Calculated properties

MgZn2Se3 (space group Imm2), (010) surface, 18.3 Å film; r²SCAN; theoretical band gap: 2.48 eV
beta-AlGaO3 (space group C2/m); HSE06@PBE; theoretical band gap: 4.76 eV; vs experimental value: AlGaO3 (alloy, R-3c): band gap = 6.45 eV (film, XPS energy-loss onset)
diamond cubic Si (space group Fd-3m); MACE-MPA-0 (machine-learned potential); shear modulus (Hill average): 49.14 GPa; Young's modulus (Hill average): 123.9 GPa; elastic constant C11: 127.3 GPa; elastic constant C12: 65.86 GPa; elastic constant C44: 67.29 GPa; Poisson's ratio (Hill average): 0.261; vs experimental value: shear modulus = 66.2 GPa, Young's modulus = 170 GPa (single crystal, LSI chip), C11 = 166 GPa (single crystal, 300 K), C12 = 64 GPa (single crystal, 300 K), C44 = 79.6 GPa (diamond, single crystal, pure), Poisson's ratio = 0.22 (polycrystal, polysilicon)
tetragonal hafnium(IV) oxide, neutral hafnium interstitial, 24-atom cell, O-rich; GGA-PBE (remark: doubtful: it includes the strain energy of another functional's geometry); formation energy: 16.23 eV
rocksalt titanium(IV) carbide (001) surface (space group Fm$\bar{3}$m, cubic), 8.6 Å film; GGA-PBEsol; work function: 4.51 eV; vs experimental value: work function = 3.8 eV ((001) face, experiment quoted from Oshima et al.)
brookite titanium(IV) oxide (010) surface (space group Pbca, orthorhombic), 4.6 Å film; Buckingham (force field); surface energy: 2.11 J/m²; vs experimental value: TiO2 (brookite, Pbca): mean surface energy = 1 J/m² (calorimetry)
r-boron nitride (space group R3m, rhombohedral), 2D sheet, 1 layer; vdW-DF2; cleavage energy: 0.39 J/m²
InGa$_{3}$N$_{4}$ (space group Cm, monoclinic); GFN1-xTB (tight binding); volume: 13.9 Å³ per atom
Ba3Sr (space group P63/mmc), neutral H interstitial, 24-atom cell; GGA-PBE; density of states within about 0.4 eV of the Fermi level: 1.215 states/eV per atom
WS2 (space group P63/mmc); GGA-PBEsol; electron effective mass: 0.49 electron masses
HfScW$_{2}$Mo$_{2}$ (space group Imm2, orthorhombic); optB88-vdW; volume: 18.3 Å³ per atom
HgCdSTe (space group P$\bar{4}$m2, tetragonal), arsenic replacing sulfur, 1 in 8; r²SCAN; lattice constant a: 4.395 Å; lattice constant c: 12.59 Å; mean distance from the doped site to its 4 nearest neighbours: 2.582 Å; change in volume per atom: 0.278 %
rock-salt InP (space group Fm-3m), neutral In-on-P antisite, 32-atom cell; LDA; density of states within about 0.4 eV of the Fermi level: 0.395 states/eV per atom
B2NAs (space group Cm); GGA-PBEsol; volume: 9.5 Å³ per atom
L12 PtAu$_{3}$; GGA-PBEsol; volume: 16.4 Å³ per atom
LiBaGaP$_{2}$ (100) surface (space group I$\bar{4}$m2, tetragonal), 7.9 Å film; GGA-PBEsol (remark: doubtful: the gap is so narrow that the bands may be crossed or inverted); theoretical smallest direct gap: 0.275 eV
HfWO5 (space group Pm); HSE06; theoretical band gap: 1.98 eV
IrCuAl$_{2}$ (110) surface (space group P4/mmm, tetragonal), 8.4 Å film; GGA-PBE; density of states within about 0.2 eV of the Fermi level: 0.423 states/eV per atom
Al$_{2}$SeS (space group P$\bar{6}$m2, hexagonal), neutral sulfur monovacancy, under +1.5% of biaxial strain in the (0001) plane (on the ordered crystal's own axes), 32-atom cell, from the pure elements; PBE+D3(BJ); formation energy: 4.05 eV
MnZnO$_{3}$ (space group R32, rhombohedral), lanthanum replacing manganese, 1 in 8; GGA-PBEsol; substitution energy: -2.29 eV
AlCl3 (space group C2/m); PBEsol+D3(BJ) (remark: doubtful: it includes the strain energy of another functional's geometry); formation energy: -1.69 eV per atom; vs experimental value: formation enthalpy = -705.5 kJ/mol (298 K, Kubaschewski thermochemical tables)
silicon(IV) oxide (SiO$_{2}$) (space group P1, triclinic), neutral oxygen monovacancy (site 7 of 8), 24-atom cell, Si-rich; PET-OMat-S (machine-learned potential); formation energy: 1.34 eV
δ′-niobium(III) nitride (space group P6$_{3}$/mmc, hexagonal), titanium replacing niobium, 12.5% Ti; GGA-PBE; lattice constant a: 2.979 Å; lattice constant c: 5.512 Å; mean distance from the doped site to its 6 nearest neighbours: 2.191 Å; change in volume per atom: -1.308 %
MoPtNi (space group Imm2, orthorhombic); GGA-PBEsol; formation energy: -0.27 eV per atom